Simulation summary

Calculations on inverse perovskite strontium lithium hydride with r2SCAN yield a calculated band-gap energy of 2.42 eV.
Calculations on LiAuI4 (space group C2/c, no. 15) with HSE06 yield a calculated band-gap energy of 1.05 eV.
With DD-r2SCANH, we obtain for K2P4O11 (space group C2, no. 5) a calculated band-gap energy of 10.47 eV.
Calculations on CsHg4Cl5 (space group Cm, no. 8) with HSE06 yield a calculated band-gap energy of 3.51 eV.
Calculations on YAlSiSe (space group P3m1) with HSE06 yield a calculated band-gap energy of 0.67 eV.
Calculations on BaSrBe4P4 (space group Cmmm, no. 65) with r2SCAN yield a calculated band-gap energy of 0.78 eV.
Calculations on BiZnO2Cl (space group P4mm, no. 99) with HSE06 yield a calculated band-gap energy of 3.27 eV.
Calculations on ReNCl2 (space group Imm2) with HSE06 yield a calculated band-gap energy of 2.00 eV.
Calculations on CuAl (space group P63/mmc, no. 194) with r2SCAN yield a calculated band-gap energy of 0.00 eV. As measured, CuAl (body-centered orthorhombic) has a band gap of 0 eV (metallic, no gap).
With r2SCAN, we obtain for Cs8Te3 (space group Pmmm, no. 47) a calculated band-gap energy of 0.00 eV.
With r2SCAN+rVV10, we obtain for demicheleite-(Cl) (bismuth sulfochloride) a calculated band-gap energy of 2.13 eV. In experiments on it, the band gap is 1.9 eV (powder).
Calculations on BeV2O4 (space group P21/c, no. 14) with r2SCAN+U yield a calculated band-gap energy of 0.94 eV.
Calculations on KVBr2F2 (space group P4/mmm, no. 123) with r2SCAN+U+rVV10 yield a calculated band-gap energy of 1.20 eV.
Calculations on nickel monoboride (space group Cmcm, no. 63) (ISPIN = 1) with r2SCAN yield a calculated band-gap energy of 0.00 eV. Experiment gives NiB (Cmcm) a band gap of 0 eV (metallic, no gap).
With HSE06, we obtain for silver tantalate (space group Cmcm, no. 63) a calculated band-gap energy of 3.45 eV.
With HSE06, we obtain for magnesium bromate (space group P21/c, no. 14) a calculated band-gap energy of 6.04 eV.
Calculations on KLuTe2 (space group P-3m1) with HSE06 yield a calculated band-gap energy of 2.14 eV.
Calculations on Cs5Pb3F15 (space group R3m) with HSE06 yield a calculated band-gap energy of 2.77 eV.
With r2SCAN+rVV10, we obtain for AuIn2SnP3 (space group P3m1, no. 156) a calculated band-gap energy of 0.35 eV.
With GW (G0W0@r2SCAN), we obtain for GeSiH2Cl6 (space group P3, no. 143) a calculated band-gap energy of 8.39 eV.
With HSE06, we obtain for ordered Ba0.25Ca0.75Se (space group P-6m2, no. 187) a calculated band-gap energy of 2.87 eV.
With HSEsol, we obtain for KInS2 (space group I4/mcm, no. 140) a calculated band-gap energy of 3.25 eV.
Calculations on CsSbSe3 (space group P-1) with HSE06 yield a calculated band-gap energy of 1.61 eV.
With HSE06, we obtain for RbCu2I3 (space group Cmcm, no. 63) a calculated band-gap energy of 3.10 eV.